* CoRuWSi$_3$ (Pmm2): GGA-PBEsol volume 14.5 Å³/atom
* NiPd$_3$Co$_2$ (C2/m): MACE-MPA-0 (machine-learned potential) volume 13.4 Å³/atom
* Ga$_2$AlZn$_3$Au$_6$Sr$_3$ (F222), under biaxial strain of -1.5% in the (010) plane: GGA-PBEsol volume 20.8 Å³/atom
* Ag$_2$LiPS$_4$ (I$\bar{4}$2m): optB88-vdW volume 21.7 Å³/atom
* Ag7Pb3 (C2/m), at 7.5 GPa: EAM (force field) volume 19.2 Å³/atom
* Ta$_3$Sr$_4$NaO$_{12}$ (Im$\bar{3}$m): HSE volume 13.4 Å³/atom
* MgMoTiC (P6$_3$mc): PET-OMat-S (machine-learned potential) volume 14.8 Å³/atom
* In5P4Sb (I-4m2): PET-MAD-S 1.6 (machine-learned potential) volume 27.4 Å³/atom
* CoScF$_6$ (R$\bar{3}$): PET-OMat-S (machine-learned potential) volume 13.4 Å³/atom
* NiCoNb (Cmcm): GGA-PBEsol volume 12.6 Å³/atom
* Ir$_2$MoCr (P2/m): PET-OMat-S (machine-learned potential) volume 14.1 Å³/atom
* YFeIrSi2 (I-4m2), +2% biaxial strain in the (001) plane: HSE volume 16.0 Å³/atom
* CS$_2$ (Cmce), under biaxial strain of -0.8% in the (001) plane: PET-OMat-S+D3(BJ) (machine-learned potential) volume 25.6 Å³/atom
* Bi$_3$SnGaZn (Imm2): HISS volume 33.3 Å³/atom
* MnFeCoNi (R3m), +1.5% biaxial strain in the (0001) plane: MEAM (force field) volume 11.7 Å³/atom
* InSb (Cmcm), under biaxial strain of -1% in the (100) plane: MS-PBEl volume 27.5 Å³/atom; vs observed: unstrained InSb (F-43m): volume 34.12 Å³/atom (diffraction)
* Pd$_8$Zr (I4/mmm), at 4 GPa: r²SCAN volume 15.2 Å³/atom
* Sn$_2$Al$_6$Mn (P$\bar{6}$2m): WC volume 18.2 Å³/atom
* CTe$_2$ (P4$_2$/mnm), at 1.5 GPa: HSE06+D3 volume 32.3 Å³/atom
* CoAlSi (Pnma): r²SCAN volume 13.3 Å³/atom
* YCa$_3$ (Cmmm), at 4 GPa: WC volume 31.8 Å³/atom
* Mo$_2$V$_3$Nb$_2$ (R$\bar{3}$m): MACE-MPA-0 (machine-learned potential) volume 15.5 Å³/atom
* cubic Ag$_3$PO$_4$, uniaxial [001] strain of -0.8%: GGA-PBEsol volume 13.3 Å³/atom; vs observed: unstrained Ag3PO4 (P-43n): volume 13.68 Å³/atom (diffraction)
* CoV$_2$ (P$\bar{3}$m1): r²SCAN (remark: doubtful) volume 12.3 Å³/atom